Computed values

PET-OMAD-S (machine-learned potential) predicts that rock-salt ScS (space group Fm-3m) (-0.75% biaxial strain in the (110) plane) (remark: without LO-TO splitting) has a highest zone-center phonon frequency of 347 cm⁻¹.
PBEsol predicts that alpha-cristobalite-like carbon dioxide (space group No. 92) has a density of 3.226 g/cm³, a mean distance to the nearest neighbour of 1.372 Å, a lattice constant a of 4.029 Å, a lattice constant c of 5.582 Å and a mean distance from the C site to its 4 nearest neighbours of 1.396 Å. Experiment gives CO2 (solid, Pa-3) a density of 1.56 g/cm³ (solid).
PET-MAD-S 1.6 (machine-learned potential) gives InGaSb$_{2}$ (space group No. 156) (biaxial ε$_{∥}$ = -3%, (10-10) plane) a volume of 31 Å³ per atom.
PBE gives Ga$_{2}$AlP$_{3}$ (space group No. 119) an elastic Debye temperature of 455.8 K.
PBEsol predicts that Co$_{3}$PdGe$_{4}$ (space group No. 6) has a density of 8.839 g/cm³, a mean distance to the nearest neighbour of 2.346 Å, a lattice constant a of 5.376 Å, a lattice constant b of 3.295 Å, a lattice constant c of 6.085 Å and a β of the conventional cell of 90.52 °.
HSE06@PBE predicts that InGaN2 (space group P-4m2) (-1% biaxial strain in the (001) plane) has a calculated band gap of 1.2 eV. As measured, In0.5Ga0.5N (alloy, wurtzite, P63mc) has a band gap of 1.75 eV (film, 295 K, optical absorption).
PBEsol predicts that wurtzite aluminum nitride (lattice fixed to that of GaN) (remark: without LO-TO splitting) has a highest zone-center phonon frequency of 651 cm⁻¹. When AlN (F-43m) is measured, the highest zone-centre phonon is 646 cm⁻¹ (film, infrared spectroscopic ellipsometry).
MACE-MPA-0 (machine-learned potential) gives Ca$_{2}$CuBiO$_{4}$ (space group No. 123) a formation energy of -1.7 eV per atom.
r2SCAN predicts that PtMn (space group No. 123) (remark: not the ground state) has a longitudinal speed of sound in a polycrystal of 4.601 km/s, a transverse speed of sound in a polycrystal of 2.426 km/s and an elastic Debye temperature of 327.3 K.
RPBE gives Mg$_{3}$ZnO$_{4}$ (space group No. 123) a volume of 10 Å³ per atom.
SCAN predicts that SiGe (space group No. 156) (ε_[11-20] = +2.4%, uniaxial) has a calculated band gap of 0.3 eV. In the lab, Si0.5Ge0.5 (alloy, amorphous) shows an optical gap of 1.43 eV (film, hydrogenated a-Si,Ge:H, about 50 at.% Ge, magnetron sputtered, Tauc plot).
PBEsol predicts that LiCuS$_{2}$ (space group No. 58) (biaxial ε$_{∥}$ = -4.5%, (010) plane) has a calculated smallest direct gap of 0.847 eV.